First-principles data

When ordered NaCl0.6I0.4 (space group C2/m, #12) is calculated with PET-OMat-S (machine-learned potential), the arithmetic mean of the Voigt and Reuss shear moduli is 10.51 GPa and the E_VRH is 26.36 GPa. We ran rev-vdW-DF2 on a 2D sheet of GeSb2Se2Te2 (space group R3m, #160) (1L) and found that its mean nearest-neighbour distance is 2.873 Å, its thickness between the outermost atoms is 10.83 Å and its a-axis length is 4.109 Å. When the (110) surface of Co2ZnSn (space group P4/mmm) (6.4 Å film) is calculated with PBEsol, the calculated electronic band gap is 0.00 eV. When Ge3CSi12 (space group Pm, #6) is calculated with PBEsol, the mean atomic volume is 19.1 A^3/atom. When a neutral missing As atom (next to 3 Ga and 1 In) in ordered In0.6Ga0.4As (space group Cm, #8) (simulation box of 30 atoms) is calculated with HSEsol (remark: doubtful), the total spin magnetic moment of the cell is 0.003 Bohr magnetons and the largest atomic spin magnetic moment is 0.001 Bohr magnetons. When the (11-20) face of WSiC2 (space group P3m1, #156) (7.7-Å-thick slab) is calculated with PET-OMAD-S (machine-learned potential), the surface energy per unit area is 2.11 J m-2. When the (010) surface of WP2 (space group Cmc21) (22.3 Å film) is calculated with revPBE, the calculated electronic band gap is 0.00 eV. In experiments on bulk WP2 (Cmc21), the band gap is 0 eV (a metal, no gap). When a (10-10)-oriented slab of AlGaInAs3 (thickness: approx. 7 Å, indexing: ordered cell, substitution: Sb for outermost As) is calculated with PBEsol, the mean nearest-neighbour distance is 2.530 Å, the thickness between the outermost atoms is 6.032 Å and the first-neighbor distance from a substitutional site to the film's host atoms is 2.563 Å.